Computed values

rhombohedral NaNiCl3 [R-3, no. 148] was studied in MACE-MPA-0 (machine-learned potential) (remark: without LO-TO splitting), where its top zone-centre optical mode equals 253 cm^-1.
Within HSE06, Mg2Cd2Hg2TeS5 [C2] (-3% uniaxial strain along [010]) (remark: without LO-TO splitting) is found to have a top zone-centre optical mode of 335 cm^-1.
Within PET-MAD-S 1.6 (machine-learned potential), triclinic TaVSe5 [P-1, no. 2] (remark: without LO-TO splitting) is found to have a top zone-centre optical mode of 293 cm^-1.
orthorhombic In3AlP3Sb [Pmm2, no. 25] (in the unit cell of In3AlAs3Sb) was studied in HSE06 (remark: without LO-TO splitting), where its top zone-centre optical mode equals 347 cm^-1.
HgGa4P4Te [R3m] was studied in PBEsol (remark: without LO-TO splitting), where its top zone-centre optical mode equals 360 cm^-1.
Within r2SCAN, ZnBi2F8 [C2/m] (remark: without LO-TO splitting) is found to have a top zone-centre optical mode of 531 cm^-1.
Within r2SCAN, tetragonal ordered Cd0.8Zn0.2Se [I-4m2, no. 119] (remark: without LO-TO splitting) is found to have a top zone-centre optical mode of 211 cm^-1.
Within r2SCAN, rhombohedral Mg3Ga2O6 [R3m, no. 160] (-2.4% equibiaxial strain in (0001)) (remark: without LO-TO splitting) is found to have a top zone-centre optical mode of 732 cm^-1.
Within PET-OMat-S (machine-learned potential), cubic Co3Ge [Pm-3m, no. 221] (remark: without LO-TO splitting) is found to have a top zone-centre optical mode of 262 cm^-1.
monoclinic La2Y2PSbBi2 [P2/m, no. 10] (-2.4% equibiaxial strain in (100)) was studied in r2SCAN (remark: without LO-TO splitting), where its top zone-centre optical mode equals 234 cm^-1.
Within PBEsol, Na3In2GaO6 [C2/m] (remark: without LO-TO splitting) is found to have a top zone-centre optical mode of 507 cm^-1.
Within PBEsol, Nb2Co [I4/mcm] (+3% biaxial strain in the (110) plane, other dimensions held) (remark: without LO-TO splitting) is found to have a top zone-centre optical mode of 277 cm^-1.
monoclinic HfSnSi2CGe3 [Cm, no. 8] was studied in r2SCAN (remark: without LO-TO splitting), where its top zone-centre optical mode equals 706 cm^-1.
B2 IrAl [Pm-3m] (+1.5% biaxial strain in the (110) plane) was studied in PBEsol (remark: without LO-TO splitting), where its top zone-centre optical mode equals 300 cm^-1.
Within HSE06, tetragonal Au3InBi2 [I4/mmm, no. 139] (remark: without LO-TO splitting) is found to have a top zone-centre optical mode of 124 cm^-1.
Within r2SCAN+D3(BJ), tetragonal LiLa2AuO2Te2 [P-4m2, no. 115] (+1.5% equibiaxial strain in (001)) (remark: without LO-TO splitting) is found to have a top zone-centre optical mode of 402 cm^-1.
Within N12, AuAgCl6 [R-3] (-1.5% biaxial strain in the (0001) plane) (remark: without LO-TO splitting) is found to have a top zone-centre optical mode of 298 cm^-1.
Within r2SCAN+D3(BJ), rhombohedral Cd3InAlS6 [R3m, no. 160] (in the unit cell of Zn3InAlS6) (remark: without LO-TO splitting) is found to have a top zone-centre optical mode of 445 cm^-1.
Within PBEsol, trigonal Rb2ZrCl6 [P-3m1, no. 164] (remark: without LO-TO splitting) is found to have a top zone-centre optical mode of 323 cm^-1.
Within SOGGA, monoclinic PbSnSSe [P2/m, no. 10] (remark: without LO-TO splitting) is found to have a top zone-centre optical mode of 205 cm^-1.
Within PET-OMAD-S (machine-learned potential), tetragonal Sb4GaNAs4 [I-4, no. 82] (remark: without LO-TO splitting) is found to have a top zone-centre optical mode of 370 cm^-1.
Experimentally, SrRu2O6 (P-31m) has a highest zone-centre phonon of 632.5 cm⁻¹ (layered hexagonal, Ru honeycomb, powder, 300 K, polarized Raman). trigonal SrRu2O6 [P-31m, no. 162] was studied in r2SCAN (remark: without LO-TO splitting), where its top zone-centre optical mode equals 668 cm^-1.
tetragonal BaAu2Ga2 [I4/mmm, no. 139] was studied in PBEsol (remark: without LO-TO splitting), where its top zone-centre optical mode equals 166 cm^-1.
Within PET-OMat-S (machine-learned potential), rhombohedral In3Al4P4As3 [R3m, no. 160] (remark: without LO-TO splitting) is found to have a top zone-centre optical mode of 435 cm^-1.
Within r2SCAN, trigonal Cd3Hg3S2Se4 [P3m1, no. 156] (remark: without LO-TO splitting) is found to have a top zone-centre optical mode of 277 cm^-1.
tetragonal AgLu2AsSe2 [I-4m2, no. 119] was studied in PET-OMAD-S (machine-learned potential) (remark: without LO-TO splitting), where its top zone-centre optical mode equals 193 cm^-1.
monoclinic Ag2HgCl2Br2 [C2, no. 5] was studied in MACE-MPA-0 (machine-learned potential) (remark: without LO-TO splitting), where its top zone-centre optical mode equals 197 cm^-1.
Within PBEsol, SrMgZn2F8 [Cmmm] (+2.4% biaxial strain in the (001) plane) (remark: without LO-TO splitting) is found to have a top zone-centre optical mode of 467 cm^-1.
Within HSE06, AgGaAl5 [P4/mmm] (remark: without LO-TO splitting) is found to have a top zone-centre optical mode of 288 cm^-1.
Pb2Sn2SSe3 [Pmm2] (-0.75% uniaxial strain along [010]) was studied in BEEF-vdW (remark: without LO-TO splitting), where its top zone-centre optical mode equals 184 cm^-1.
Measurements on unstrained Mg2Si (Fm-3m) find a highest zone-centre phonon of 266.9 cm⁻¹ (300 K, infrared-active TO mode). Within PBEsol, antifluorite Mg2Si (ε_[001] = -3.6%, uniaxial) (remark: without LO-TO splitting) is found to have a top zone-centre optical mode of 294 cm^-1.
Within PBEsol, monoclinic IrAg2Cu3 [P2/m, no. 10] (remark: without LO-TO splitting) is found to have a top zone-centre optical mode of 239 cm^-1.